La1 N4 Sm3 (Pm-3m)
functional: MACE-MPA-0 (machine-learned potential)
atomic volume: 16.9 Å^3/atom

Br6 Mg1 Rb1 Sb1 (P312)
functional: r2SCAN+D3(BJ)
atomic volume: 35.8 Å^3/atom

Cu1 La1 Ni1 Y1 (Amm2)
functional: PET-OMat-S (machine-learned potential)
atomic volume: 22.4 Å^3/atom

Al4 La2 Si3 Sn1 (Amm2)
functional: HSE
atomic volume: 20.6 Å^3/atom

Al2 Ni1 Rh3 (P4/mmm)
functional: GGA-PBEsol
atomic volume: 12.8 Å^3/atom

Ge2 Hf2 P1 Ti1 Zr3 (Amm2)
functional: PET-OMAD-S (machine-learned potential)
atomic volume: 18.2 Å^3/atom

Cu1 S1 Te1 Y1 (P2₁/c)
functional: SevenNet-0+D3(BJ) (machine-learned potential)
atomic volume: 20.9 Å^3/atom

Ag1 Ca4 Mg3 Sr4 (P1)
functional: r²SCAN
atomic volume: 39.9 Å^3/atom

Cr2 Nb1 S1 Se5 (Cm)
functional: r2SCAN+rVV10
atomic volume: 20.8 Å^3/atom

S1 Sb1 Se1 Sn1 Y4 (P2/m)
functional: GGA-PBEsol
atomic volume: 25.2 Å^3/atom

Cd1 Cs2 O4 Pb1 (P2/m)
functional: MACE-MPA-0 (machine-learned potential)
atomic volume: 18.7 Å^3/atom

Ag4 Bi3 Ca4 Sb1 (Pm)
functional: r²SCAN
atomic volume: 26.2 Å^3/atom

hafnium monosilicide (HfSi) (Fm-3m)
functional: PET-OMAD-S (machine-learned potential)
atomic volume: 18.5 Å^3/atom
expt.: HfSi (Pnma): volume = 16.97 Å³/atom (diffraction)

Br1 Cl1 Na2 (P4/mmm)
functional: PET-OMat-S (machine-learned potential)
atomic volume: 25.4 Å^3/atom

Ba1 S3 Sr2 (C2/c)
functional: r2SCAN+D3(BJ)+SOC
atomic volume: 29.0 Å^3/atom

Hg2 In2 Sr1 (I4/mmm)
functional: GGA-PBEsol
atomic volume: 26.4 Å^3/atom

Li2TaO3 (C2/m)
functional: DFT-LDA
atomic volume: 9.2 Å^3/atom

Ga6 Hf1 Nb4 Ti1 (C2/m)
functional: MACE-MPA-0 (machine-learned potential)
atomic volume: 16.7 Å^3/atom

fluorite-type barium fluoride
functional: PET-MAD-S 1.6 (machine-learned potential)
atomic volume: 19.8 Å^3/atom
expt.: volume = 19.86 Å³/atom (diffraction)

Al4 Fe1 Ir2 (P4/mmm)
functional: PET-OMat-S (machine-learned potential)
atomic volume: 14.5 Å^3/atom

Au6 In2 Pd1 (C2/m)
functional: r²SCAN
atomic volume: 17.9 Å^3/atom

Mn3 Sn1 (Fm-3m)
functional: GGA-PBEsol
remark: not the ground state
atomic volume: 13.7 Å^3/atom
expt.: Mn3 Sn1 (P63/mmc): volume = 15.77 Å³/atom (diffraction)

Ge2 Nb3 Si1 Ti3 (P-62m)
functional: GGA-PBEsol
atomic volume: 15.9 Å^3/atom

LaY5Sb6 (C2/m)
functional: GGA-PBEsol
atomic volume: 29.4 Å^3/atom